Computed values

trigonal La8Ti8Sb7PO48 (space group P312, no. 149) was studied in HSE06, where its volume equals 13.3 Å³ per atom. Within r2SCAN, rhombohedral Zr4Ta2C5 (space group R-3m, no. 166) is found to have a mean surface energy of the equilibrium shape of 1.90 J/m², a share of the equilibrium shape on its main form of face of 96.8 %, a flatness of the equilibrium shape of 1, an elongation of the equilibrium shape of 1.06, a sphericity of the equilibrium shape of 0.81 and a formation energy of a 5 nm particle of -0.676 eV per atom. Within RPBE, the (010) face of monoclinic Ag2CdGeSe4 (space group Pc, no. 7) (remark: relaxed again to a volume 10% larger than its try's) is found to have an adsorption energy of H by RPBE of 0.85 eV. Within r2SCAN, tetragonal LaFeGe3 (space group I4mm, no. 107) is found to have a net magnetic moment of 0.24 μB per atom. Within r2SCAN+rVV10, tetragonal HfGeS (space group P4/nmm, no. 129) is found to have an elongation of the equilibrium shape of 1, a flatness of the equilibrium shape of 1.64, a share of the equilibrium shape on its main form of face of 39 %, a mean surface energy of the equilibrium shape of 1.08 J/m², a formation energy of a 5 nm particle of -1.073 eV per atom and a sphericity of the equilibrium shape of 0.88. monoclinic RuSb3O7 (space group C2, no. 5) was studied in r2SCAN+rVV10 (remark: the magnetic order is undecided), where its largest atomic moment equals 0.57 μB and its magnetisation equals 0.08 T. The (10-1) surface of Ba8Sr7WO4(O2)14 (space group P1) was studied in r2SCAN (remark: perhaps lowered by a distortion), where its surface energy equals 0.59 J/m². The (110) face of tetragonal Pr3Si6N11 (space group P4bm, no. 100) was studied in r2SCAN+rVV10 (remark: 4f levels left out), where its semilocal ionisation energy equals 3.60 eV and its semilocal electron affinity equals 0.28 eV. monoclinic Cr4Sn3AsP8O32 (space group Cm, no. 8) was studied in r2SCAN+U, where its calculated band gap equals 0.00 eV. Within r2SCAN+U, triclinic Cu20TaO12(AsO4)7 (space group P1, no. 1) is found to have a shear modulus of 42 GPa and a Young's modulus of 110 GPa. Within r2SCAN+rVV10, SiSe (space group Pnma) is found to have a bulk modulus of 22 GPa. Within DD-r2SCANH with spin-orbit coupling, triclinic LaCuW2O8 (space group P-1, no. 2) is found to have a calculated band gap of 3.11 eV. Within r2SCAN, orthorhombic Sc4PtTe (space group Pnma, no. 62) is found to have an energy of the cheapest swap of two unlike atoms of 1.72 eV. Within r2SCAN, trigonal HfZrO (space group P-31m, no. 162) is found to have a formation energy of -1.94 eV per atom. Within r2SCAN+U, triclinic TiTaSbO6 (space group P-1, no. 2) is found to have a density of 6.70 g/cm³ and an energy above competing phases of 7 meV/atom. hexagonal Sr2Sn3O8 (space group P6_3mc, no. 186) was studied in r2SCANh, where its volume equals 15.4 Å³ per atom. wolframite-type ScNbO4 was studied in r2SCAN, where its calculated least direct gap equals 4.05 eV. Measurements on it find a band gap of 4.8 eV (monoclinic wolframite-type, powder, UV-vis diffuse reflectance). Within r2SCAN, orthorhombic KSbClF3 (space group Pbca, no. 61) is found to have a hole self-trapping energy of 1.28 eV, a depth of the self-trapped hole's level of 2.87 eV and a hole hopping barrier of 0.44 eV. Within RPBE, the (001) surface of FeNi4Zn3 (space group P4/mmm) is found to have an adsorption energy of H by RPBE of -0.25 eV. Within r2SCAN+D4, the (010) face of orthorhombic TiGeTe4 (space group Cmc2_1, no. 36) is found to have a surface energy of 0.15 J/m². Within PBEsol, rhombohedral NaNiAsO4 (space group R-3, no. 148) is found to have a shear modulus of 34 GPa and a Young's modulus of 89 GPa. tetragonal Ag2GaBS4 (space group I-4, no. 82) was studied in r2SCAN+rVV10, where its volume equals 18.5 Å³ per atom. AlSb24As7S48 (space group Cm) was studied in r2SCAN+D4, where its bulk modulus equals 22 GPa. Within r2SCAN, a neutral O vacancy (VO) in tetragonal Na3CuO2 (space group P4_2/mnm, no. 136) is found to have a change of the net moment by a vacancy of 0.00 μB. Within r2SCAN, triclinic LaBi7Zn16V8O48 (space group P1, no. 1) is found to have a volume of 13.0 Å³ per atom. The (110) surface of DyPd2Sn (space group Fm-3m) was studied in RPBE, where its adsorption energy of O by RPBE equals -1.46 eV, its adsorption energy of CO by RPBE equals -1.04 eV and its adsorption energy of O less that of CO by RPBE equals -0.422 eV. Re on Ge's site in ZnBeGe2N4 (space group I-4) was studied in the study of a defect (r2SCAN, against HSE06's band edges), where its defect's formation energy in mid-gap, under the growth that favours it equals 3.33 eV and its defect's formation energy in mid-gap on its cheapest site, under the growth that favours it equals 3.26 eV. The (11-20) face of rhombohedral Ti2FeCoSb2 (space group R3m, no. 160) was studied in r2SCAN, where its work function equals 4.24 eV. Within r2SCAN, the (310) face of cubic Ni2GaO4 (space group Fd-3m, no. 227) is found to have a surface energy of 1.48 J/m². The (111) face of monoclinic Pd5Se2 (space group C2/c, no. 15) was studied in r2SCAN, where its adsorption energy of whole H2O in r2SCAN equals -0.46 eV. Within r2SCAN, the (0001) face of rhombohedral BiZnO3 (space group R3, no. 146) is found to have a surface energy of 0.55 J/m². Within RPBE, the (100) face of TiN is found to have an adsorption energy of N by RPBE of 1.32 eV.